According to PET-OMat-S (machine-learned potential), NaAlTe2 (space group I-42d) (remark: doubtful: it relaxed to a cell whose proportions differ from the given one's by over 8%) has a Voigt–Reuss–Hill shear modulus of 7.69 GPa, a VRH Young's modulus of 20.66 GPa, an elastic stiffness c11 of 41.53 GPa, an elastic stiffness c12 of 17.92 GPa, an elastic stiffness c13 of 19.51 GPa and an elastic stiffness c33 of 19.66 GPa. According to PET-OMat-S (machine-learned potential), Co4Cu5Ni (space group P2/m) has a Voigt–Reuss–Hill shear modulus of 56.81 GPa, a VRH Young's modulus of 153.4 GPa, a ν_VRH of 0.350, a longitudinal wave velocity of the polycrystalline aggregate of 5.245 km s⁻¹, a S-wave velocity of the polycrystalline material of 2.520 km s⁻¹ and a Debye temperature from elastic constants of 375.2 K. According to PET-OMat-S (machine-learned potential), CrTiSiC3 (space group #156) has a Voigt–Reuss–Hill shear modulus of 62.17 GPa, a VRH Young's modulus of 165.9 GPa, an elastic stiffness c11 of 302.9 GPa, an elastic stiffness c12 of 114.9 GPa, an elastic stiffness c13 of 99.35 GPa and an elastic stiffness c33 of 275.2 GPa. According to SevenNet-0 (machine-learned potential), TaRh3 (space group #194) (lattice parameters set to TaCo3 values) has a Voigt–Reuss–Hill shear modulus of 79.18 GPa, a VRH Young's modulus of 232.7 GPa, an elastic stiffness c11 of 1357 GPa, an elastic stiffness c12 of 1209 GPa, an elastic stiffness c13 of 1179 GPa and an elastic stiffness c33 of 1563 GPa. At the r2SCAN level, LuScO3 (space group R3c) shows a Voigt–Reuss–Hill shear modulus of 82.10 GPa, a VRH Young's modulus of 212.3 GPa, an elastic stiffness c11 of 315.6 GPa, an elastic stiffness c12 of 151.2 GPa, an elastic stiffness c13 of 106.3 GPa and an elastic stiffness c33 of 221.6 GPa. According to r2SCAN, tetragonal thallium indium diselenide (space group #140) has a Voigt–Reuss–Hill shear modulus of 14.08 GPa, a VRH Young's modulus of 36.18 GPa, an elastic stiffness c11 of 43.06 GPa, an elastic stiffness c12 of 16.86 GPa and an elastic stiffness c13 of 14.94 GPa. As measured, TlInSe2 (I4/mcm) has a C11 of 42.11 GPa (single crystal, ultrasonic pulse-echo overlap), a C12 of 12.59 GPa (single crystal, ultrasonic pulse-echo overlap) and a C13 of 8.93 GPa (single crystal, ultrasonic pulse-echo overlap). At the PET-OMat-S (machine-learned potential) level, CdZnPbSe4 (space group #82) shows a Voigt–Reuss–Hill shear modulus of 14.18 GPa, a VRH Young's modulus of 35.67 GPa, an elastic stiffness c11 of 35.70 GPa, an elastic stiffness c12 of 19.81 GPa, an elastic stiffness c13 of 18.72 GPa and an elastic stiffness c33 of 34.91 GPa. According to PBEsol, CuTlSe2 (space group #115) has a Voigt–Reuss–Hill shear modulus of 18.65 GPa, a VRH Young's modulus of 50.39 GPa, an elastic stiffness c11 of 86.39 GPa, an elastic stiffness c12 of 34.44 GPa, an elastic stiffness c13 of 48.86 GPa and an elastic stiffness c33 of 69.81 GPa. At the SevenNet-l3i5 (machine-learned potential) level, ScNi4Li (space group #216) shows a Voigt–Reuss–Hill shear modulus of 58.43 GPa, a VRH Young's modulus of 154.0 GPa, an elastic stiffness c11 of 202.1 GPa, an elastic stiffness c12 of 110.0 GPa, an elastic stiffness c44 of 68.53 GPa and a ν_VRH of 0.318. At the MACE-MPA-0 (machine-learned potential) level, ZrCrAl6 (space group #123) shows a Voigt–Reuss–Hill shear modulus of 82.28 GPa, a VRH Young's modulus of 200.5 GPa, an elastic stiffness c11 of 186.1 GPa, an elastic stiffness c12 of 96.54 GPa, an elastic stiffness c13 of 67.68 GPa and an elastic stiffness c33 of 232.6 GPa. At the MACE-MPA-0 (machine-learned potential) level, Sr2LuSbO6 (space group #12) shows a Voigt–Reuss–Hill shear modulus of 75.82 GPa, a VRH Young's modulus of 192.1 GPa, a ν_VRH of 0.267, a longitudinal wave velocity of the polycrystalline aggregate of 5.954 km s⁻¹, a S-wave velocity of the polycrystalline material of 3.359 km s⁻¹ and a Debye temperature from elastic constants of 461.2 K. According to SevenNet-0 (machine-learned potential), PtCu5 (space group #12) has a Voigt–Reuss–Hill shear modulus of 42.07 GPa, a VRH Young's modulus of 115.6 GPa, a ν_VRH of 0.374, a longitudinal wave velocity of the polycrystalline aggregate of 4.304 km s⁻¹, a S-wave velocity of the polycrystalline material of 1.932 km s⁻¹ and a Debye temperature from elastic constants of 278.9 K. According to PET-OMat-S (machine-learned potential), Co5PtCu (space group I4mm) has a Voigt–Reuss–Hill shear modulus of 89.83 GPa, a VRH Young's modulus of 230.8 GPa, an elastic stiffness c11 of 321.0 GPa, an elastic stiffness c12 of 79.03 GPa, an elastic stiffness c13 of 149.0 GPa and an elastic stiffness c33 of 214.9 GPa. According to MACE-MPA-0 (machine-learned potential), Mn3As2O8 (space group #2) (remark: not the ground state) has a Voigt–Reuss–Hill shear modulus of 23.45 GPa, a VRH Young's modulus of 61.94 GPa, a ν_VRH of 0.321, a longitudinal wave velocity of the polycrystalline aggregate of 4.676 km s⁻¹, a S-wave velocity of the polycrystalline material of 2.404 km s⁻¹ and a Debye temperature from elastic constants of 333.1 K. According to MACE-MPA-0 (machine-learned potential), K2HfRuO6 (space group Fm-3m) has a Voigt–Reuss–Hill shear modulus of 82.91 GPa, a VRH Young's modulus of 210.2 GPa, an elastic stiffness c11 of 310.4 GPa, an elastic stiffness c12 of 71.01 GPa, an elastic stiffness c44 of 64.60 GPa and a ν_VRH of 0.268. At the MACE-MPA-0+D3(BJ) (machine-learned potential) level, LiO2Br (space group #63) shows a Voigt–Reuss–Hill shear modulus of 15.65 GPa, a VRH Young's modulus of 39.70 GPa and a ν_VRH of 0.268. According to PET-MAD-S 1.6 (machine-learned potential), Ba4SiCl4 (space group C2/m) has a Voigt–Reuss–Hill shear modulus of 7.23 GPa, a VRH Young's modulus of 19.14 GPa, a ν_VRH of 0.323, a longitudinal wave velocity of the polycrystalline aggregate of 2.900 km s⁻¹, a S-wave velocity of the polycrystalline material of 1.482 km s⁻¹ and a Debye temperature from elastic constants of 144.2 K. According to SevenNet-l3i5 (machine-learned potential), nickel (space group #225) has a Voigt–Reuss–Hill shear modulus of 85.90 GPa, a VRH Young's modulus of 227.6 GPa, an elastic stiffness c11 of 282.9 GPa, an elastic stiffness c12 of 183.3 GPa, an elastic stiffness c44 of 123.8 GPa and a ν_VRH of 0.325. Measurements on it find a shear modulus of 76 GPa (electroformed), a Young's modulus of 210 GPa (fcc), a C11 of 247 GPa (cubic, single crystal, 298 K), a C12 of 154.8 GPa (single crystal, 4 K, 10 MHz pulse-echo), a C44 of 124.7 GPa (single crystal, 293 K, adiabatic) and a Poisson's ratio of 0.31 (fcc, 298 K). According to PET-OMat-S (machine-learned potential), Mn3FePd4 (space group #10) has a Voigt–Reuss–Hill shear modulus of 46.36 GPa, a VRH Young's modulus of 122.8 GPa, a ν_VRH of 0.324, a longitudinal wave velocity of the polycrystalline aggregate of 4.425 km s⁻¹, a S-wave velocity of the polycrystalline material of 2.258 km s⁻¹ and a Debye temperature from elastic constants of 307.1 K. According to r2SCAN+D3(BJ), C3H3ClN2O3 (space group P21/m) has a Voigt–Reuss–Hill shear modulus of 5.33 GPa, a VRH Young's modulus of 13.82 GPa and a ν_VRH of 0.296. According to PET-OMAD-S (machine-learned potential), Rb2CdSnTe4 (space group #121) has a Voigt–Reuss–Hill shear modulus of 9.76 GPa, a VRH Young's modulus of 24.17 GPa, an elastic stiffness c11 of 28.03 GPa, an elastic stiffness c12 of 7.82 GPa, an elastic stiffness c13 of 6.94 GPa and an elastic stiffness c33 of 40.62 GPa. At the MACE-MPA-0 (machine-learned potential) level, In3GaGe4O14 (space group #166) shows a Voigt–Reuss–Hill shear modulus of 67.69 GPa, a VRH Young's modulus of 180.8 GPa, an elastic stiffness c11 of 252.8 GPa, an elastic stiffness c12 of 135.5 GPa, an elastic stiffness c13 of 151.2 GPa and an elastic stiffness c33 of 274.8 GPa. According to MACE-MPA-0 (machine-learned potential), La4NiPdSn8 (space group #8) has a Voigt–Reuss–Hill shear modulus of 34.37 GPa, a VRH Young's modulus of 87.75 GPa, a ν_VRH of 0.277, a longitudinal wave velocity of the polycrystalline aggregate of 3.890 km s⁻¹, a S-wave velocity of the polycrystalline material of 2.162 km s⁻¹ and a Debye temperature from elastic constants of 239.1 K. At the MACE-MPA-0 (machine-learned potential) level, Mn6ZnGe (space group #187) shows a Voigt–Reuss–Hill shear modulus of 60.75 GPa, a VRH Young's modulus of 151.1 GPa, an elastic stiffness c11 of 198.0 GPa, an elastic stiffness c12 of 80.75 GPa, an elastic stiffness c13 of 26.40 GPa and an elastic stiffness c33 of 220.7 GPa. At the SevenNet-0 (machine-learned potential) level, Ba2SrZr2HfO9 (space group #164) shows a Voigt–Reuss–Hill shear modulus of 89.25 GPa, a VRH Young's modulus of 225.2 GPa, an elastic stiffness c11 of 274.2 GPa, an elastic stiffness c12 of 95.30 GPa, an elastic stiffness c13 of 103.5 GPa and an elastic stiffness c33 of 264.4 GPa. According to PET-OMat-S (machine-learned potential), In4HgTe3 (space group #13) has a Voigt–Reuss–Hill shear modulus of 7.43 GPa, a VRH Young's modulus of 20.51 GPa, a ν_VRH of 0.379, a longitudinal wave velocity of the polycrystalline aggregate of 2.348 km s⁻¹, a S-wave velocity of the polycrystalline material of 1.036 km s⁻¹ and a Debye temperature from elastic constants of 110.5 K. At the PET-OMat-S (machine-learned potential) level, Sc4Pt2PdCu (space group #166) shows a Voigt–Reuss–Hill shear modulus of 38.98 GPa, a VRH Young's modulus of 105.2 GPa, an elastic stiffness c11 of 178.2 GPa, an elastic stiffness c12 of 90.54 GPa, an elastic stiffness c13 of 80.59 GPa and an elastic stiffness c33 of 188.2 GPa. According to PBEsol, PZO (space group #148) has a Voigt–Reuss–Hill shear modulus of 24.13 GPa, a VRH Young's modulus of 60.85 GPa, an elastic stiffness c11 of 170.4 GPa, an elastic stiffness c12 of 78.43 GPa and an elastic stiffness c13 of 28.88 GPa. At the PET-OMat-S (machine-learned potential) level, FeCoGa (space group P3m1) shows a Voigt–Reuss–Hill shear modulus of 74.30 GPa, a VRH Young's modulus of 193.7 GPa, an elastic stiffness c11 of 298.7 GPa, an elastic stiffness c12 of 110.4 GPa, an elastic stiffness c13 of 89.13 GPa and an elastic stiffness c33 of 305.4 GPa. According to PET-OMat-S (machine-learned potential), MgZrPdZn (space group #216) has a Voigt–Reuss–Hill shear modulus of 40.97 GPa, a VRH Young's modulus of 108.5 GPa, an elastic stiffness c11 of 135.1 GPa, an elastic stiffness c12 of 86.28 GPa, an elastic stiffness c44 of 57.95 GPa and a ν_VRH of 0.324. According to PBEsol, MgGeTeO6 (space group #149) (lattice parameters set to CdGeTeO6 values) has a Voigt–Reuss–Hill shear modulus of 45.00 GPa, a VRH Young's modulus of 113.2 GPa, an elastic stiffness c11 of 235.0 GPa, an elastic stiffness c12 of 88.84 GPa and an elastic stiffness c13 of 13.58 GPa. At the MACE-MPA-0 (machine-learned potential) level, LuLiO2 (space group P63/mmc) shows a Voigt–Reuss–Hill shear modulus of 24.90 GPa, a VRH Young's modulus of 69.18 GPa, an elastic stiffness c11 of 185.4 GPa, an elastic stiffness c12 of 56.40 GPa, an elastic stiffness c13 of 48.36 GPa and an elastic stiffness c33 of 270.1 GPa.